DFT results

1. HfNb3V2N6 [P3m1]: HSE06 hybrid DFT calculated band gap 0.00 eV
2. SrGaSi [P-6m2]: AM05 density of states within about 0.2 eV of the Fermi energy 0.373 states/eV per atom, mean magnitude of the group velocity on the Fermi surface 6.218 10⁵ m/s, unscreened plasma energy averaged over polarisation directions 4.191 eV, ab-plane unscreened plasma frequency 4.622 eV, ħω_p,c 3.155 eV, product of resistivity and electron mean free path, averaged over directions 18.66 10⁻¹⁶ Ω m²
3. AgInC4N4 [P-43m]: r²SCAN+D3(BJ)-ATM (remark: without LO-TO splitting) top zone-centre optical mode 2280 cm-1
4. HfAsN [P4/nmm]: GGA-PBEsol (remark: without LO-TO splitting) top zone-centre optical mode 689 cm-1
5. pyrite-type PtSb2 [Pa-3], -1.5% biaxial strain in the (001) plane: HSE06 hybrid DFT mean atomic volume 22.0 Å³ per atom; vs measured: unstrained PtSb2 (Pa-3): volume = 22.28 Å³/atom (diffraction)
6. MoAu2Cu [P4/mmm]: AM05 ΔH_f 0.10 eV/atom
7. ordered Rb0.6Na0.4I [Immm]: HSE06 hybrid DFT mean atomic volume 42.6 Å³ per atom
8. ordered CdS0.5Te0.5 [Pmn21]: PET-OMAD-S (machine-learned potential) mean atomic volume 29.0 Å³ per atom
9. BaAlSiN3 [P21]: HSE06 hybrid DFT mass per unit volume 5.130 g cm⁻³, average nearest-neighbor distance 1.928 Å, lattice parameter along the a axis 5.747 Å, unit-cell parameter b 5.223 Å, cell length c 5.755 Å, cell angle beta (conventional cell) 118.5 deg
10. La6Ge2SeS3 [C2]: PET-OMAD-S (machine-learned potential) ΔH_f -1.66 eV/atom
11. calcium dioxide [C2/c]: MACE-MPA-0 (machine-learned potential) mean atomic volume 12.9 Å³ per atom
12. magnesia [P3m1], shear strain of +3.6% between the [1-100] and [11-20] directions: r2SCAN meta-GGA average nearest-neighbor distance 1.970 Å, shortest bond length from O to its first coordination sphere 1.968 Å, largest O–ligand distance in the first coordination shell 1.995 Å
13. Ta3Ru [P4/mmm]: HSE06 hybrid DFT lowest optical-branch frequency at the BZ center (negative for an imaginary mode) 121.5 cm-1
14. Mn2Fe3 [Fmmm]: DFT-LDA density of states within about 0.2 eV of the Fermi energy 1.226 states/eV per atom, near-E_F spin polarization 50.16 %, highest spin magnetic moment among all atomic sites 2.337 μ_B
15. rock-salt scandium monoselenide, under biaxial strain of -0.75% in the (110) plane: r²SCAN-L density of states within about 0.2 eV of the Fermi energy 0.636 states/eV per atom, mean magnitude of the group velocity on the Fermi surface 6.244 10⁵ m/s, E_strain 1.298 meV per atom, mean in-plane stress σ_∥ (positive = tensile) -1.221 GPa
16. Cs4BeSb2 [R-3m]: DD-RSH-CAM calculated lowest direct band-gap energy E_dir 2.387 eV